DFT results

| Compound | Symmetry | Case | Functional | Remark | Cell volume per atom [Å3/atom] | experiment |
|---|---|---|---|---|---|---|
| K$_2$BrCl | P4/mmm | - | PET-MAD-S 1.6 (machine-learned potential) | - | 29.2 | - |
| LiSnO3 | P4mm | - | PBEsol | - | 13.3 | - |
| Rb$_4$PCl | P-6m2 | at a pressure of 2 GPa | PBEsol | - | 30.9 | - |
| MgPb$_2$TeO$_6$ | Fm-3m | under biaxial strain of +0.75% in the (001) plane | PBEsol | - | 12.8 | unstrained MgPb2TeO6 (Fm-3m): volume = 12.72 Å³/atom (diffraction) |
| MgCdPb$_2$O$_4$ | Pm | - | MACE-MPA-0 (machine-learned potential) | - | 19.8 | - |
| TiTa$_3$Co$_8$ | P-4m2 | under biaxial strain of -2% in the (001) plane | PET-OMat-S (machine-learned potential) | - | 12.2 | - |
| ZrNiSn half-Heusler | - | - | revPBE | - | 19.6 | volume = 18.91 Å³/atom (diffraction) |
| double perovskite LiLa$_2$RuO$_6$ | - | +0.75% uniaxial deformation along [010] | PBE | not the ground state | 12.7 | unstrained LiLa2RuO6 (P21/c): volume = 12.20 Å³/atom (diffraction) |
| wurtzite CdTe | P63mc | - | PET-OMAD-S+D3(BJ) (machine-learned potential) | - | 33.0 | CdTe (F-43m): volume = 34.01 Å³/atom (diffraction) |
| Mg4NSbCl2 | I-4m2 | - | PET-OMAD-S (machine-learned potential) | - | 19.3 | - |
| Mg$_2$ZnO$_3$ | P-6m2 | - | MACE-MPA-0 (machine-learned potential) | - | 11.4 | - |
| CeNi$_4$Sn | Cmmm | - | MACE-MPA-0 (machine-learned potential) | - | 15.6 | - |
| Fe13Co3 | P4/mmm | - | SevenNet-0 (machine-learned potential) | - | 11.7 | - |
| SnZnSeTe | Pm | under biaxial strain of -2% in the (001) plane | r2SCAN | - | 29.4 | - |
| InS | Fm-3m | - | PBE | - | 23.0 | InS (Pnnm): volume = 23.29 Å³/atom (diffraction) |
| MoMn | Pm-3m | - | PBEsol | - | 12.9 | - |
| wurtzite MgTe | P6$_3$mc | under biaxial strain of +4.5% in the (10-10) plane | PBEsol | - | 34.8 | unstrained MgTe (P63mc): volume = 32.42 Å³/atom (diffraction) |
| MgZnO$_2$ | C2/m | -1% uniaxial deformation along [001] | PBEsol | - | 9.5 | - |
| Sr₂RuSnO₆ | P4/mmm | - | PBEsol | doubtful | 12.6 | - |
| Be$_2$InN$_2$Cl | P-6m2 | - | PBE | - | 11.4 | - |
| Cu$_2$Ta$_2$P$_3$Cl$_3$ | Amm2 | - | MACE-MPA-0 (machine-learned potential) | - | 18.3 | - |
| Fe$_3$Li$_3$Se$_4$ | Cm | under biaxial strain of -1.5% in the (001) plane | SevenNet-l3i5 (machine-learned potential) | doubtful: it relaxed to a cell whose proportions differ from the given one's by over 8% | 19.3 | - |
| CuAl2O4 | Fd-3m | - | PBEsol | - | 9.4 | volume = 9.33 Å³/atom (diffraction) |
| Al$_6$P$_2$AsSb$_3$ | Pmm2 | - | PBE+D4 | - | 24.9 | - |
| PbSi$_9$ | C2 | - | PBEsol | - | 16.6 | - |
| Ge2SSe | P21/m | - | rev-vdW-DF2 | - | 22.2 | - |
| Si2GeO6 | C2 | +0.75% uniaxial strain along [100] | PET-OMAD-S (machine-learned potential) | - | 13.2 | - |
| In2Al2PAs3 | Pm | - | LDA | - | 24.1 | - |
| Cu$_2$CdO$_4$ | I4$_1$/a | - | LDA | - | 10.3 | - |
| β-cristobalite SiO$_2$ | I-42d | - | r2SCAN | - | 14.9 | SiO2 (P3221): volume = 12.57 Å³/atom (diffraction) |
| HfTaN$_2$ | P-6m2 | at a pressure of 4 GPa | SevenNet-0 (machine-learned potential) | - | 11.0 | - |
| CoAs | P6$_3$/mmc | - | LDA | - | 13.1 | CoAs (Cmcm): volume = 13.43 Å³/atom (diffraction) |